Benchmark for Na2Se2 (P63/mmc)

### Formation energy
| source | value | notes |
|---|---|---|
| OFR2 | -0.889 eV/atom | calculated |
| PET-OMAD-S (machine-learned potential) | -0.804 eV/atom | calculated |
| LDA | -0.873 eV/atom | calculated |
| HSE | -0.928 eV/atom | calculated |
| SevenNet-0 (machine-learned potential) | -0.827 eV/atom | calculated |
| LAK | -0.996 eV/atom | calculated |
| PET-OMat-S (machine-learned potential) | -0.84 eV/atom | calculated |
| PBEsol+D3 | -0.836 eV/atom | calculated |
| HSEsol | -0.926 eV/atom | calculated |
| r2SCAN+rVV10 | -0.987 eV/atom | calculated |
| r²SCAN | -0.997 eV/atom | calculated |
| GGA-PBEsol | -0.803 eV/atom | calculated |
| measured | -193.9 kJ/mol for NaSe, or -1.005 eV/atom | formation enthalpy, reaction calorimetry in liquid ammonia |

### Density
| source | value | notes |
|---|---|---|
| HSEsol | 3.42 g/cm³ | calculated |
| GGA-PBEsol | 3.435 g/cm³ | calculated |
| HSE | 3.299 g/cm³ | calculated |
| r2SCAN+rVV10 | 3.43 g/cm³ | calculated |
| r²SCAN | 3.35 g/cm³ | calculated |
| measured | 3.35 g/cm³ | Li2O2 type |

### Lattice constant c
| source | value | notes |
|---|---|---|
| HSE | 10.8 Å | calculated |
| GGA-PBEsol | 10.52 Å | calculated |
| r²SCAN | 10.76 Å | calculated |
| measured | 10.53 Å | X-ray rotation and powder photographs |